First-principles data

With DFT (r2SCAN), we obtain for Ga₄As₃N in P-43m, No. 215 a volume of 19.4 Å³ per atom.
Calculations on a 2D form of WMo₂S₆ (tungsten molybdenum sulfide) (in-plane εxx = εyy = +0.8%) with DFT (PBEsol) yield an energy relative to the unstrained cell of 1.741 meV/atom and a mean in-plane stress, positive in tension of 1.375 N/m.
Calculations on double perovskite Cs₂NaYCl₆ (at 0.5 GPa) with DFT-LDA yield an electron effective mass of 1.42 electron masses.
Calculations on C40 MoSi₂ ((0001)-plane biaxial strain: +3%) with DFT (r2SCAN) yield a lowest optical phonon at the zone centre (negative if imaginary) of 193.4 cm⁻¹.
Calculations on intermetallic Fe₂Pd in P-6m2, No. 187 with DFT (PBEsol) (remark: doubtful) yield a density of 9.502 g/cm³, a mean distance to the nearest neighbour of 2.586 Å, a lattice constant c of 12.70 Å and a mean distance from the Fe site to its 12 nearest neighbours of 2.611 Å.
With Stillinger-Weber (force field), we obtain for Hg4Zn4S3Te5 in P3m1 an elastic constant C44 of 18.26 GPa, a Poisson's ratio (Hill average) of 0.361, a longitudinal speed of sound in a polycrystal of 3.573 km/s, a transverse speed of sound in a polycrystal of 1.665 km/s and an elastic Debye temperature of 185.8 K.
Calculations on Pb2InNbO6 in Amm2 (+2% biaxial strain in the (100) plane, other dimensions held) with mBJ yield an electron effective mass of 0.92 electron masses.
With DFT (PBE), we obtain for Sr₂BiNbO₆ (strontium bismuth niobium oxide) in Pmm2, No. 25 (in the Ba₂BiNbO₆ lattice) (remark: doubtful) an electron effective mass of 2.11 electron masses.
With DFT (r2SCAN), we obtain for Na2LaYO4 in C2/m (-2% uniaxial strain along [100]) (remark: doubtful) a hole mass (harmonic mean over directions) of 1.516 m_e.
Calculations on Al₂GaPAs₂ in Immm, No. 71 (at 2 GPa) with DFT (PBEsol) yield a volume of 17.2 Å³ per atom.
When NbZn3 (Pm-3m) is measured, the volume is 15.22 Å³/atom (diffraction). With SevenNet-l3i5 (machine-learned potential), we obtain for L12 NbZn3 in Pm-3m a volume of 15.4 Å³ per atom.
With GFN1-xTB (tight binding), we obtain for hexagonal BN (under +2.25% shear between [1-100] and [11-20]) an energy relative to the unstrained cell of 4.374 meV/atom and a shear stress of 6.790 GPa.
With DFT (PBEsol), we obtain for MgZnSe₂ (magnesium zinc selenide) in P3m1, No. 156 (+2.25% [0001] uniaxial strain, lateral dimensions fixed) a lowest optical phonon at the zone centre (negative if imaginary) of 51.12 cm⁻¹ and a mean electronic relative permittivity of 6.012.
With DFT (PBEsol), we obtain for PdMnSi (palladium manganese silicide) in P-62m, No. 189 a density of 7.927 g/cm³, a mean distance to the nearest neighbour of 2.399 Å, a lattice constant a of 6.189 Å, a lattice constant c of 3.589 Å and a mean distance from the Pd site to its 11 nearest neighbours of 2.706 Å.
When TiO2 (P42/mnm) is measured, the longitudinal speed of sound is 9.26 km/s (Voigt-Reuss-Hill average of measured elastic constants). When TiO2 (rutile, P42/mnm) is measured, the transverse speed of sound is 5400 m/s (average value). When TiO2 (tetragonal) is measured, the Poisson's ratio is 0.268 (293 K, polycrystal average from single-crystal data) and the Debye temperature is 760 K (single crystal). With DFT (PBE), we obtain for TiO₂ (titanium oxide) in P3₂21, No. 154 an elastic constant C33 of 99.60 GPa, an elastic constant C44 of 10.10 GPa, a Poisson's ratio (Hill average) of 0.408, a longitudinal speed of sound in a polycrystal of 6.485 km/s, a transverse speed of sound in a polycrystal of 2.558 km/s and an elastic Debye temperature of 317.1 K.
Calculations on In3O4 in Fd-3m with DFT (r2SCAN) yield a volume of 14.2 Å³ per atom.
With HSE06@PBE, we obtain for LiNbO3-type ZnGeO₃ in R3c, No. 161 a calculated band gap of 3.49 eV.
With DFT (PBEsol), we obtain for intermetallic Au₄PdIn₂Sn in Pmm2, No. 25 a formation energy of -0.15 eV per atom.
With DFT (PBEsol), we obtain for B₆N₅P in Cm, No. 8 ((010)-plane biaxial strain: -2%) an electron effective mass of 0.42 electron masses.
Calculations on Li₈HfO₆ (lithium hafnium oxide) in R-3, No. 148 with hybrid DFT (HSE06) yield a calculated band gap of 7.19 eV.
Calculations on Ba₂AlTaO₆ (barium aluminum tantalum oxide) in Fm-3m, No. 225 with DFT (PBE) yield a volume of 13.1 Å³ per atom.
Calculations on a 2D form of GaTe (gallium telluride) with DFT (PBEsol) yield an ionization energy of 5.35 eV.
With DFT-LDA, we obtain for CrMoC₂ (chromium molybdenum carbide) in R-3m, No. 166 ((0001)-plane biaxial strain: -2%) a density of states within about 0.2 eV of the Fermi level of 0.580 states/eV per atom, a mean Fermi velocity of 3.378 10⁵ m/s, a spin polarisation near the Fermi level of 38.72 % and a largest spin moment on one atom of 1.871 μB.
Calculations on NbWSe₄ (niobium tungsten selenide) in P-6m2, No. 187 with optB86b-vdW yield a volume of 21.3 Å³ per atom.
With DFT (PBEsol), we obtain for CdZnHg₂Te₄ (cadmium zinc mercury telluride) in P-42m, No. 111 (+1% uniaxial deformation along [001]) a mean transverse strain of -0.396 %.
As measured, GaAs0.5Sb0.5 (alloy, F-43m) has a band gap of 0.81 eV. With hybrid DFT (HSE06), we obtain for CuAu-I-type Ga₂AsSb a calculated band gap of 0.47 eV.
In the lab, BaTiO3 (Pm-3m) shows a band gap of 3.41 eV (thermal gap from high-temperature equilibrium conductivity (above 600 C), conductivity minimum vs PO2). With HSEsol, we obtain for cubic BaTiO₃ in Pm-3m, No. 221 a calculated band gap of 3.04 eV.
Calculations on HfVSiGe in Pmm2, No. 25 with PET-OMAD-S (machine-learned potential) yield a volume of 15.6 Å³ per atom.
Calculations on Sn₅Ge₇ (tin germanide) in P3, No. 143 with PW91 yield a calculated band gap of 0.00 eV.
Calculations on SrBi₂O₆ (strontium bismuth oxide) in P-31m, No. 162 (-1.5% uniaxial deformation along [0001]) with DFT (PBEsol) yield a lowest optical phonon at the zone centre (negative if imaginary) of 80.95 cm⁻¹, a mean electronic relative permittivity of 4.526 and a long-wavelength refractive index (mean over directions) of 2.127.
Calculations on Ga2Al2SbPAs2 in Aem2 with DFT (PBEsol) yield a hole mass (harmonic mean over directions) of 0.163 m_e.
With PW91, we obtain for Sn₃SiO₈ in R-3, No. 148 a calculated band gap of 0.99 eV.